First-principles data

With r2SCAN, we obtain for trigonal W₃VS₇Se (space group P3m1, #156) an electronic density of states near the Fermi level (within about 0.4 eV) of 0.120 states/eV per atom, a spin polarization ratio near the Fermi energy of -44.51 % and a maximum local spin moment of 0.928 μB.
With HSE12, we obtain for a (001)-oriented surface of orthorhombic chromium antimony trisulfide (space group Pnma, #62) (thickness t = 12.5 Å) a computed energy band gap of 2.02 eV. In the lab, bulk CrSbS3 (Pnma) shows a band gap of 0.9 eV (resistivity against temperature).
Calculations on the neutral Siᵢ defect in trigonal Sn₂Si₉C (space group P3m1, #156) (periodic cell with 36 atoms) with WC yield an electronic density of states near the Fermi level (within about 0.4 eV) of 0.127 states/eV per atom.
With PBEsol, we obtain for rhombohedral Ba₂YbBiO₆ (space group R3̄, #148) an electronic density of states near the Fermi level (within about 0.4 eV) of 1.540 states/eV per atom.
Calculations on a neutral vanadium antisite on the Mg site (site 1 of 3) in tetragonal Mg₆VFeO₈ (space group P4/mmm, #123) (periodic cell with 32 atoms) with PBEsol+SOC yield an electronic density of states near the Fermi level (within about 0.4 eV) of 0.361 states/eV per atom, a total spin magnetic moment of the cell of 15.37 μB, a maximum local spin moment of 3.298 μB and a largest orbital moment magnitude on any atom of 0.088 μB.
Calculations on LaAuGa2 (space group Cmcm) with HSE06 yield a computed energy band gap of 0.00 eV.
With HSE06, we obtain for the neutral Cu_{Mg} defect in cubic MgCuP (space group F4̄3m, #216) (periodic cell with 24 atoms) a computed widest gap in the density of states around EF of 1.343 eV and a computed electronic gap between occupied and empty levels of 0.000 eV.
With HSE06, we obtain for a (111)-oriented surface of cubic RhIn₂ (space group Fm3̄m, #225) (thickness t = 10.9 Å) (remark: doubtful) an electronic density of states near the Fermi level (within about 0.2 eV) of 0.450 states/eV per atom.
Calculations on a (100)-oriented surface of tetragonal TaRh₂Ni (space group I4/mmm, #139) (thickness t = 5.8 Å) with mBEEF (remark: doubtful: it includes the strain energy of another functional's geometry) yield a surface energy of 2.51 J m⁻².
With r2SCAN, we obtain for the neutral Ga_{Sc} defect (next to 2 Ga, 1 Se and 3 Te) in monoclinic Sc₄GaTe₂Se (space group P2/m, #10) (periodic cell with 32 atoms) an average outward relaxation of the first-neighbor shell around the defect of 0.059 Å and a greatest distance moved by any host atom of 0.140 Å.
With r2SCAN, we obtain for the neutral Nᵢ defect in cubic PdCu₄Sb (space group F4̄3m, #216) (periodic cell with 24 atoms) an electronic density of states near the Fermi level (within about 0.4 eV) of 0.307 states/eV per atom.
With SevenNet-l3i5+D3(BJ) (machine-learned potential), we obtain for trigonal zirconium tungstate (space group P3̄m1, #164) a volume of 16.8 Å^3/atom. Experimentally, ZrW2O8 (P213) has a volume of 17.44 Å³/atom (diffraction).